First-principles data

1. ordered Cd₀.₂₅Zn₀.₇₅S₀.₂₅Se₀.₇₅ (space group R3m), +2% uniaxial strain along [1-100]: LDA electron effective mass 0.09 electron masses
2. GaAlCO (space group P3m1), at 5 GPa: PBEsol change in volume -3.199 %
3. Ba₂MnAlO₅ (space group Imma): r2SCAN magnetic moment 0.44 μB per atom
4. Ti₃Hf₂C₂N₃ (space group R3m): PET-OMat-S (machine-learned potential) (remark: without LO-TO splitting) highest zone-center phonon 687 cm⁻¹
5. Sr₂TiTaO₆ (space group P4/mmm), +0.75% shear strain between [110] and [001]: PBE mean distance to the nearest neighbour 2.147 Å, shortest distance from Ta to its first shell of neighbours 2.002 Å, longest distance from Ta to its first shell of neighbours 2.005 Å
6. La3ScO6 (space group R-3): BLYP computed smallest direct gap 4.060 eV
7. Pb2STe (space group C2/m), -3% uniaxial strain along [001]: PBEsol energy relative to the unstrained cell 4.446 meV/atom, uniaxial stress, positive in tension -1.568 GPa
8. BaPbTi2O6 (space group Fm-3m): PET-OMAD-S+D3(BJ) (machine-learned potential) (remark: without LO-TO splitting) highest zone-center phonon 781 cm⁻¹
9. In₆P₅As (space group P-4m2): SevenNet-0 (machine-learned potential) lowest optical phonon at the zone centre (negative if imaginary) 39.50 cm⁻¹
10. RuCoIrSi6 (space group I4mm): PET-OMat-S (machine-learned potential) volume 14.6 Å³ per atom
11. SrAl₄ (space group I4/mmm): PBE (remark: doubtful: it includes the strain energy of another functional's geometry) formation energy -0.24 eV per atom
12. ZrGeSi₂O₈ (space group P3m1): rigid-ion Morse (force field) volume 21.4 Å³ per atom
13. CsCuO (space group Cmcm): PBEsol (remark: doubtful) volume 25.4 Å³ per atom; vs observed: volume 25.60 Å³/atom (diffraction)
14. Zr₂Fe₃Ga (space group P6₃/mmc), +2.4% biaxial strain in the (10-10) plane: SevenNet-l3i5 (machine-learned potential) volume 15.4 Å³ per atom
15. AlB₃N₄ (space group P-43m): PBE formation energy -0.91 eV per atom
16. In₂GaYN₄ (space group Pm), -1% uniaxial strain along [001]: r2SCAN hole mass (harmonic mean over directions) 1.996 m_e, energy relative to the unstrained cell 0.726 meV/atom, uniaxial stress, positive in tension -1.482 GPa
17. Al4Se3S (space group P3m1): PBE+D3(BJ) electron effective mass 0.69 electron masses
18. W2MoGe3Si3 (space group Cm), -0.75% uniaxial strain along [001]: PBE computed band gap 0.00 eV
19. Ti₂NbVSi₄ (space group Pmmm), +1.5% biaxial strain in the (001) plane: PBE lattice constant a 3.566 Å, lattice constant b 4.464 Å, lattice constant c 7.420 Å, density 4.947 g/cm³, mean distance to the nearest neighbour 2.554 Å, shortest distance from Si to its first shell of neighbours 2.517 Å
20. LaLuAl₂O₆ (space group P4/mmm): PBE density 7.359 g/cm³, mean distance to the nearest neighbour 2.010 Å, lattice constant a 3.741 Å, lattice constant c 7.478 Å, mean distance from the Lu site to its 12 nearest neighbours 2.611 Å
21. Ge5SiN8 (space group R-3m): revPBE (remark: doubtful: it includes the strain energy of another functional's geometry) formation energy 0.07 eV per atom
22. CsCl-type FeAl, +2% uniaxial strain along [001], other dimensions held: PBE density of states within about 0.2 eV of the Fermi level 1.133 states/eV per atom, mean Fermi velocity 2.937 10⁵ m/s, spin polarisation near the Fermi level -78.89 %, largest spin moment on one atom 0.836 μB, energy relative to the unstrained cell 3.691 meV/atom, uniaxial stress, positive in tension 4.585 GPa; vs observed: unstrained FeAl (Pm-3m): ordered moment 0 μB (for Fe)
23. Sb2Se3 (space group Pnma), -0.75% uniaxial strain along [010]: LDA hole mass (harmonic mean over directions) 0.405 m_e
24. ordered Ta₀.₅Nb₀.₅Ru (space group P4mm), at 4 GPa: r2SCAN volume 15.6 Å³ per atom